{"compound": "anhydrite (CaSO4)", "system": "(100) facet, 3.5 Å thick layer", "method": "PBE0@PBE", "theoretical band gap [eV]": 7.60}
{"compound": "Pd6Si2Ge", "space_group": "P-6", "method": "SCAN", "remark": "doubtful: it includes the strain energy of another functional's geometry", "E_form [eV/atom]": -0.71}
{"compound": "Sn2GeC3Si4", "space_group": "Cm", "method": "DFT (r2SCAN)", "mean bond length at the Ge site for 4-fold coordination [Å]": 2.189, "mean bond length at the C site for 4-fold coordination [Å]": 2.054}
{"compound": "TaHfCN", "space_group": "R3m", "system": "C_{N}[0] defect, supercell size: 28 atoms, reference: pure elements", "method": "DFT (LDA)", "E_f [eV]": 1.82}
{"compound": "ordered GeSe0.5Te0.5", "space_group": "P21/m", "system": "two-dimensional (2D) nanosheet, 1 monolayer", "method": "DFT (LDA)", "electron affinity [eV]": 3.93}
{"compound": "Al2AsBi", "space_group": "P3m1", "system": "(11-20) facet, 8.5 Å thick layer", "method": "DFT (PBEsol)", "E_surf [J/m2]": 0.42}
{"compound": "NbZr2CN2", "space_group": "Cm", "method": "DFT (r2SCAN)", "theoretical band gap [eV]": 0.00}
{"compound": "Bi2O2Se", "space_group": "I4/mmm", "system": "(101) facet, 3.7 Å thick layer", "method": "DFT (PBE)", "E_surf [J/m2]": 0.29}
{"compound": "Zn5S2Se2Te", "space_group": "R3m", "system": "(11-20) facet, 6.0 Å thick layer", "method": "DFT (PBE)", "ionization energy [eV]": 5.52}
{"compound": "hexagonal LaCl3", "space_group": "P63/m", "system": "(0001) surface, 8.7 Å film", "lab value": "bulk LaCl3 (P63/m): band gap = 7.0 eV", "method": "HSE06@PBE", "theoretical band gap [eV]": 6.55}
{"compound": "SrAg2Sn2", "space_group": "I4/mmm", "system": "(100) surface, 6.9 Å film", "method": "vdW-DF2", "remark": "doubtful", "DOS near EF (about ±0.2 eV) [states/eV per atom]": 0.577}
{"compound": "MoTiN2", "space_group": "P-6m2", "method": "DFT (PBE)", "unit-cell edge length a [Å]": 2.866, "c-axis lattice parameter [Å]": 5.578, "crystal density [g/cc]": 7.190, "average nearest-neighbor distance [Å]": 2.154, "minimum nearest-neighbour distance [Å]": 2.144}
{"compound": "ZrTaN", "space_group": "P4/nmm", "method": "DFT (PBE)", "DOS near EF (about ±0.2 eV) [states/eV per atom]": 0.663}
{"compound": "Hf3ZrO8", "space_group": "Pmm2", "method": "HSE06@PBE", "theoretical largest gap near EF [eV]": 6.418, "theoretical HOMO-LUMO energy gap ΔEHL [eV]": 6.418}
{"compound": "ordered GaTe0.25Se0.75", "space_group": "P2/m", "method": "r2SCAN+D3(BJ)", "E_form [eV/atom]": -0.60}
{"compound": "wurtzite AlP", "space_group": "P63mc", "system": "(10-10) surface, 16.7 Å film", "method": "DFT (PBEsol)", "E_surf [J/m2]": 0.87}
{"compound": "ordered Mo0.5W0.5Se2", "space_group": "P-6m2", "system": "V_{Se}[0] defect (next to 3 W), supercell of 24 atoms", "method": "rev-vdW-DF2", "average displacement of first-nearest-neighbor atoms away from the defect site [Å]": -0.082, "largest displacement magnitude among host-lattice atoms [Å]": 0.100}
{"compound": "Mg3BrCl5", "system": "two-dimensional (2D) nanosheet", "method": "DFT (PBEsol)", "electron affinity [eV]": 2.22}
{"compound": "ordered Hg0.5Zn0.5S", "space_group": "P3m1", "system": "(11-20) facet, 3.9 Å thick layer", "method": "DFT (PBEsol)", "theoretical band gap [eV]": 2.22}
{"compound": "Pb5S3SeTe", "space_group": "R3m", "method": "HSEsol", "theoretical band gap [eV]": 0.66}
{"compound": "ordered WS1.5Se0.5", "space_group": "Cm", "system": "two-dimensional (2D) nanosheet, 3-layer", "method": "DFT (LDA)", "remark": "doubtful", "ionization energy [eV]": 4.74}
{"compound": "Sc2Ge2Te5", "space_group": "P-3m1", "system": "Sn substituting for Sc, 1 in 8", "method": "rev-vdW-DF2", "theoretical largest gap near EF [eV]": 0.686, "theoretical HOMO-LUMO energy gap ΔEHL [eV]": 0.000}
{"compound": "L10 CuNi", "space_group": "P4/mmm", "system": "(110) facet, 6.9 Å thick layer", "method": "DFT (r2SCAN)", "E_surf [J/m2]": 2.18}
{"compound": "TiZrSr2O6", "space_group": "Fm-3m", "method": "WC", "average volume per atom [Å^3/atom]": 12.9}